Computed values

When a sheet of MgSn2O3 is calculated with PBE0@PBE, the calculated band gap is 3.89 eV.
Measurements on unstrained SrZn2P2 (P-3m1) find a band gap of 1.7 eV (powder, diffuse reflectance). We ran HSE06@PBE on the strontium zinc phosphide SrZn2P2 [P-3m1] (shear strain of +1.5% between the [11-20] and [0001] directions) and found that its calculated band gap is 1.49 eV.
We ran PBEsol+D3 on a free-standing 2D crystal of Zn2PBr (uniaxially strained by -1.5% along a shortest lattice vector) and found that its calculated band gap is 0.47 eV.
We ran PW91 on Sn4CuAu3 intermetallic [P-3m1] and found that its calculated band gap is 0.00 eV.
We ran HSE06 on GaBAs2 [R3m] and found that its calculated band gap is 0.93 eV.
When LaSb3O9 [C222_1] is calculated with PBE0@PBE, the calculated band gap is 4.10 eV.
When In3P2N [Cmc2_1] is calculated with PBE, the calculated band gap is 0.42 eV.
We ran HSE06 on YAlN2 [P3m1] and found that its calculated band gap is 3.04 eV.